| Formula | Symmetry | Case | Method | Volume [Å³/atom] | experiment |
|---|---|---|---|---|---|
| rhombohedral LiBiF<sub>6</sub> (lithium hexafluorobismuthate) | No. 148 | - | HSE06+D3 | 12.5 | - |
| Rh2Mo3O12 | R-3 | - | DFT-r2SCAN | 16.8 | - |
| orthorhombic VMnP | No. 62 | - | r2SCAN+rVV10 | 11.8 | - |
| KNiVS4 | P42/mnm | - | r2SCAN+U+rVV10 | 24.4 | - |
| orthorhombic CaV<sub>3</sub>O<sub>4</sub> | No. 51 | - | r2SCAN+U | 10.9 | - |
| Zn(OH)F | Pnma | - | DFT-r2SCAN | 9.3 | volume 9.38 Å³/atom (diffraction) |
| monoclinic W<sub>2</sub>CoIr<sub>3</sub> | No. 11 | - | DFT-r2SCAN | 14.1 | - |
| rhombohedral PbF<sub>3</sub> | No. 148 | - | HSE06+D3 | 18.0 | - |
| HgCdP4 | Pc | - | r2SCAN+rVV10 | 23.0 | - |
| monoclinic Ni<sub>8</sub>CrGe<sub>7</sub>Te<sub>8</sub>O<sub>48</sub> | No. 5 | - | r2SCAN+U | 10.6 | - |
| orthorhombic BiTi<sub>8</sub>O<sub>7</sub> | No. 65 | - | DFT-r2SCAN | 12.4 | - |
| triclinic Ba<sub>6</sub>Cm<sub>2</sub>Mo<sub>3</sub>O<sub>18</sub> | No. 2 | - | r2SCAN+U | 15.7 | - |
| rhombohedral ScZr<sub>2</sub>TlB<sub>5</sub> | No. 166 | - | DFT-r2SCAN | 12.4 | - |
| langasite-type strontium gallium germanate | - | - | DFT-r2SCAN | 13.0 | - |
| cubic OsBe<sub>4</sub>Ge | No. 216 | - | DFT-r2SCAN | 9.6 | - |
| rhombohedral MgHf<sub>14</sub>N<sub>14</sub>Cl<sub>14</sub> | No. 148 | - | DFT-r2SCAN | 17.4 | - |
| rhombohedral Hg<sub>2</sub>Al<sub>2</sub>C | No. 166 | - | DFT-r2SCAN | 15.7 | - |
| Ca2HgN2 | I4/mmm | - | r2SCAN+rVV10 | 16.9 | - |
| monoclinic Yb<sub>2</sub>CrO<sub>6</sub> | No. 15 | - | DFT-r2SCAN | 11.8 | - |
| LiAg5Br6 | P3m1 | no spin | r2SCAN+D4 | 27.3 | - |
| tetragonal Zn<sub>26</sub>PdO<sub>27</sub> | No. 139 | - | r2SCANh | 9.7 | - |
| trigonal Re<sub>2</sub>BC | No. 164 | - | DFT-r2SCAN | 10.2 | - |
| monoclinic Na<sub>3</sub>WO<sub>5</sub> | No. 14 | - | r2SCAN+U | 15.2 | - |
| CdP2O6N2H6 | P3 | - | r2SCAN+D4 | 9.5 | - |
| TcCoB | Pnma | - | DFT-r2SCAN | 9.7 | - |
| cubic Ti<sub>7</sub>TaN<sub>8</sub> | No. 225 | - | DFT-r2SCAN | 9.6 | - |
| cubic Sb<sub>4</sub>SiS<sub>8</sub> | No. 216 | - | DFT-r2SCAN | 25.9 | - |
| orthorhombic W<sub>2</sub>Au | No. 67 | - | OFR2 | 16.1 | - |
| WMoO6 | Pc | - | DFT-r2SCAN | 13.2 | - |
| cubic RaBaTi<sub>2</sub>Si<sub>3</sub>O<sub>12</sub> | No. 198 | - | DFT-r2SCAN | 13.2 | - |
| tetragonal Y<sub>3</sub>N<sub>5</sub> | No. 123 | - | DFT-r2SCAN | 16.4 | - |
| trigonal Hf<sub>6</sub>Ta<sub>19</sub>C<sub>21</sub>N<sub>6</sub> | No. 162 | - | DFT-r2SCAN | 11.6 | - |